Computed values

Task: estimate the DFT-r2SCAN result for tetragonal Cu2O (#96).
Answer: V/N 12.8 Å³/atom
As measured, Cu2O (Pn-3m) has a volume of 12.97 Å³/atom (diffraction).

Task: estimate the r2SCAN+D3(BJ) result for a substitutional selenium impurity at the sulfur site (site 4 of 4) in monoclinic Zr2TiVS8 (#10) (on 1 of 16 sublattice sites).
Answer: lattice parameter a 6.141 Å, b 3.546 Å, c-axis length 11.53 Å, average distance from the dopant site to its 3 nearest neighbors 2.579 Å and volume change per atom 1.996 %

Q: What does TM give for the neutral fluorine self-interstitial in tetragonal Rb2PdF5 (#123) (32-atom host supercell) (remark: doubtful: the average over energy may be far from the value at the Fermi level itself, and can even change the other way)?
A: The density of states within about 0.4 eV of the Fermi energy is 0.216 states/eV per atom.

Q: What does PET-OMat-S (machine-learned potential) give for CoBiS2 (C2/m)?
A: The Hill shear modulus is 21.65 GPa, the Young's modulus (Voigt–Reuss–Hill average) is 59.82 GPa, the Poisson's ratio (Voigt–Reuss–Hill average) is 0.382, the polycrystalline P-wave velocity is 4.069 km s⁻¹, the S-wave velocity of the polycrystalline material is 1.780 km s⁻¹ and the θ_D from elastic constants is 219.8 K.

Task: estimate the DFT-PBEsol result for monoclinic Na4SiCN4 (#12) (remark: doubtful).
Answer: mean high-frequency relative permittivity 3.462 and long-wavelength index of refraction (isotropic average) 1.861

Q: What does r2SCAN+D3(BJ)-ATM+SOC give for monoclinic SrAu3Si2 (#12)?
A: The density of states within about 0.4 eV of the Fermi energy is 0.355 states/eV per atom.

Task: estimate the DFT-r2SCAN result for a neutral nitrogen vacancy (site 2 of 4) in monoclinic ordered YSc0.75In0.25N2 (#10) (32-atom host supercell).
Answer: mean radial displacement of the defect's first coordination shell (positive outward) 0.075 Å and maximum atomic displacement in the host lattice 0.132 Å

Q: What does DFT-r2SCAN give for a neutral Te vacancy in Ni2InTe (Pbcm) (32-atom cell)?
A: The density of states within about 0.4 eV of the Fermi energy is 0.565 states/eV per atom.

Q: What does DFT-PBEsol give for rhombohedral BiFeO3 (#148)?
A: The lattice parameter a is 5.221 Å and the c-axis length is 18.10 Å.

Task: estimate the DFT-r2SCAN result for a neutral nickel antisite on the aluminum site in rhombohedral NiAl6 (#148) (63-atom host supercell).
Answer: density of states within about 0.4 eV of the Fermi energy 0.366 states/eV per atom

Task: estimate the DFT-r2SCAN result for a (100) slab of tetragonal Zr4N5 (#87) (7.2 Å thin film).
Answer: average nearest-neighbor distance ⟨d_NN⟩ 2.068 Å, slab thickness between the outermost nuclei 6.415 Å and minimum distance between any two atoms 1.995 Å

Task: estimate the r2SCAN+rVV10 result for a (11-20) slab of hexagonal Ba4PdCuZn2 (#187) (11.2 Å thin film).
Answer: surface energy γ 0.61 J/m^2

Q: What does DFT (LDA) give for rhombohedral ordered Ga0.8Al0.2As0.2Sb0.8 (#160) (remark: doubtful: it includes the strain energy of another functional's geometry)?
A: The formation energy is -0.15 eV per atom.

Task: estimate the MACE-MPA-0 (machine-learned potential) result for cubic Ti4Cu9Ag3 (#221).
Answer: V/N 14.2 Å³/atom

Task: estimate the BEEF-vdW result for a substitutional magnesium impurity at the zinc site (5-fold site) in monoclinic Ca3Cu3Zn8 (#12) (on 1 of 16 sublattice sites) (remark: doubtful: it includes the strain energy of another functional's geometry).
Answer: substitutional energy 0.32 eV

Task: estimate the DFT-r2SCAN result for orthorhombic Ga2BAs2Sb (#44).
Answer: calculated bandgap 0.91 eV

Q: What does DFT (LDA) give for a neutral indium antisite on the silver site (11-fold site) in trigonal Ni4Ag3In3 (#164) (30-atom host supercell)?
A: The density of states within about 0.4 eV of the Fermi energy is 0.585 states/eV per atom.

Task: estimate the WC result for a neutral rhodium antisite on the scandium site (14-fold site) in trigonal Sc6RhTe2 (#157) (relative to the pure elements, supercell of 27 atoms) (remark: doubtful: it includes the strain energy of another functional's geometry).
Answer: E_form 0.25 eV

Task: estimate the PBEsol+D3(BJ) result for Cu4SiGeTe6 (Cm).
Answer: calculated bandgap 0.00 eV

Q: What does DFT-PBEsol give for orthorhombic TaMn2Co3 (#65)?
A: The polycrystalline P-wave velocity is 5.644 km s⁻¹, the S-wave velocity of the polycrystalline material is 3.021 km s⁻¹ and the θ_D from elastic constants is 436.0 K.

Task: estimate the DFT-r2SCAN result for a neutral arsenic vacancy (site 4 of 5) in monoclinic ordered In0.2Ga0.2Al0.6As (#8) (30-atom host supercell) (remark: doubtful: the moment doesn't fit the electron count, so bands are partly filled on this k-mesh).
Answer: calculated width of the largest electronic gap close to E_F 0.409 eV and calculated HOMO-LUMO gap 0.000 eV

Task: estimate the PET-OMat-S (machine-learned potential) result for hexagonal La6RhSn2 (#189) (remark: doubtful: it relaxed to a cell whose proportions differ from the given one's by over 8%).
Answer: bulk modulus B_0 44 GPa

Q: What does PET-OMAD-S (machine-learned potential) give for a neutral La vacancy in MgLaRh4 (F-43m) (24-atom cell, from the pure elements)?
A: The E_form is 4.38 eV.

Task: estimate the DFT-PBEsol result for monoclinic ordered Al0.5Ga1.5GeO5 (#8).
Answer: V/N 10.6 Å³/atom